kesterite AgCuSe<sub>4</sub>SnZn was studied in HSE06+D3, where its theoretical E<sub>gap</sub> equals 0.94 eV. Experiment gives AgCuSe4SnZn (alloy, I-4) a band gap of 1.12 eV (film). Within HSE06, CaO<sub>7</sub>P<sub>2</sub>Pd [Imma, #74] is found to have a theoretical E<sub>gap</sub> of 2.37 eV. In<sub>3</sub>PS<sub>3</sub> [Pmn2<sub>1</sub>, #31] was studied in LAK, where its theoretical E<sub>gap</sub> equals 1.38 eV. Within TASK, As<sub>2</sub>Au<sub>3</sub>Rb<sub>3</sub> [R-3m, #166] is found to have a theoretical E<sub>gap</sub> of 2.07 eV.